Simulation summary

- TlBiS in C2/m: r2SCAN+D3(BJ) volume 27.8 Å³/atom
- BaPbF6 in R-3: DFT-PBEsol volume 15.0 Å³/atom; vs experiment: BaPbF6 (R-3m): volume 15.08 Å³/atom (diffraction)
- UNiSn5 in P4/mmm: DFT (LDA) volume 21.6 Å³/atom
- ScNiGa5 in P4/mmm: optB86b-vdW volume 16.1 Å³/atom
- InRu2P in Cmcm: MACE-MPA-0 (machine-learned potential) (remark: doubtful: it relaxed to a cell whose proportions differ from the given one's by over 8%) volume 15.3 Å³/atom
- MgTiN2 in R-3m: B1WC volume 9.6 Å³/atom
- Ca2Zn4AlSn3 in C222: SG4 volume 21.6 Å³/atom
- Ru4SiGe in Pmn21: PET-OMat-S (machine-learned potential) volume 13.6 Å³/atom
- Mg4ZnS4Se in R3m: SevenNet-0 (machine-learned potential) volume 23.2 Å³/atom
- NaLi3PtO4 in P1: DFT-r2SCAN volume 11.1 Å³/atom
- BaCaMo2O8 in I-4: DFT-PBEsol volume 14.6 Å³/atom
- Cu2CoI4 in Fmm2: DFT-PBEsol volume 29.2 Å³/atom
- Bi2RuAlO6 in R-3, +0.5% biaxial strain in the (0001) plane: MACE-MPA-0 (machine-learned potential) volume 12.1 Å³/atom
- TaSn3S8 in P-3m1, (0001) in-plane biaxial strain of -1%: rev-vdW-DF2 volume 21.8 Å³/atom
- stannite-type Cu2HgSnS4, external pressure of 8 GPa: DFT-r2SCAN volume 19.5 Å³/atom
- TiWS2Se2 in P-3m1: rVV10 volume 20.6 Å³/atom
- Sn3Ge12Si in R3m, (0001) in-plane biaxial strain of +1.6%: DFT-r2SCAN volume 25.6 Å³/atom
- Fe4CoSe8 in C2/m: PET-OMat-S (machine-learned potential) volume 17.2 Å³/atom
- RbK3I4 in Cmmm: vdW-DF3-opt1 volume 43.5 Å³/atom
- TaWTi2C4 in C2/m: DFT-HSE06 volume 10.3 Å³/atom
- FePt3Ni2 in P-1, P-1 order: DFT-r2SCAN volume 13.5 Å³/atom
- Au2CoGeS4 in Pmn21, AFM, alternating (001) planes: DFT-PBEsol volume 19.5 Å³/atom
- Cd2WNbN4 in P-6m2: DFT-r2SCAN volume 11.7 Å³/atom
- Cu3SbS4 in P-43m, (110) in-plane biaxial strain of -3%: DFT-PBEsol volume 18.4 Å³/atom; vs experiment: unstrained Cu3SbS4 (I-42m): volume 19.49 Å³/atom (diffraction)